DFT results

Ti2CF2 (P-3m1)
functional: PBEsol
volume: 12 Å³/atom

ThPaW2B4 (Pmn2_1, No. 31)
functional: r²SCAN
volume: 14 Å³/atom

GePBr7 (R3m)
functional: r2SCAN+rVV10
volume: 37 Å³/atom

Mg2H2Te (P-3m1, No. 164)
functional: HSE06
volume: 17 Å³/atom

CsCuBr2 (P4/nmm, No. 129)
functional: r2SCAN+rVV10
volume: 31 Å³/atom

ThRe2Si2 (I4/mmm)
functional: r²SCAN
volume: 18 Å³/atom

KCu4As2 (R-3m, No. 166)
functional: PBEsol
volume: 17 Å³/atom

InCr3O6 (R3, No. 146)
functional: r2SCAN+U+rVV10
volume: 10 Å³/atom

Ca3Hg (Pnma, No. 62)
functional: r²SCAN
volume: 35 Å³/atom

WSeS (P-6m2)
functional: optB86b-vdW
volume: 19 Å³/atom

Zr3Ge2 (P4/mbm)
functional: r²SCAN
volume: 20 Å³/atom

CaAgAs (P-62m, No. 189)
functional: HSE06
volume: 22 Å³/atom
measured: volume 21.32 Å³/atom (diffraction)

AlGeS3 (P-31m)
functional: r2SCAN+D4
volume: 20 Å³/atom

ordered ScHf1.5Ti3.5N6 (P4/mmm, No. 123)
functional: r²SCAN
volume: 10 Å³/atom

CsCo2TaSe6 (C2, No. 5), without spin polarization
functional: r²SCAN
volume: 28 Å³/atom

HgSn7 (P6/mmm, No. 191)
functional: r²SCAN
volume: 27 Å³/atom

KNa2CuO2 (I4mm, No. 107)
functional: r2SCAN+rVV10
volume: 16 Å³/atom

La2PI2 (P-3m1, No. 164)
functional: optB86b-vdW
volume: 35 Å³/atom

Bi2CdS3Cl2 (C2/m, No. 12)
functional: r²SCAN
volume: 25 Å³/atom

Pd2Hg (Immm, No. 71)
functional: r2SCAN+rVV10
volume: 16 Å³/atom

HfNb6Pt (P4mm)
functional: r²SCAN
volume: 18 Å³/atom

TlC2O2 (Fmmm)
functional: r2SCAN+rVV10
volume: 16 Å³/atom

TiCuGa (P6_3/mmc, No. 194)
functional: r²SCAN
volume: 14 Å³/atom

ScNbNi6 (Pmm2, No. 25)
functional: r²SCAN
volume: 12 Å³/atom

Pd5Tl3Se2 (I4/mmm)
functional: r2SCAN+rVV10
volume: 20 Å³/atom

KSbP2S6 (P2_1, No. 4)
functional: r2SCAN+rVV10
volume: 24 Å³/atom
measured: volume 24.63 Å³/atom (293 K, diffraction)

SnSiO3 (R-3)
functional: HSE06
volume: 15 Å³/atom

monoclinic Na3AlF6
functional: r²SCAN
volume: 12 Å³/atom
measured: volume 11.74 Å³/atom (diffraction)

NaAg3Br4 (Pm-3m, No. 221)
functional: r2SCAN+rVV10
volume: 24 Å³/atom

LaPtP (P6_3/mmc, No. 194)
functional: optB86b-vdW
volume: 21 Å³/atom

ZnAs2O3Cl2 (Pnma, No. 62)
functional: r2SCAN+D4
volume: 17 Å³/atom

BaPb2P2 (R-3m, No. 166)
functional: r²SCAN
volume: 31 Å³/atom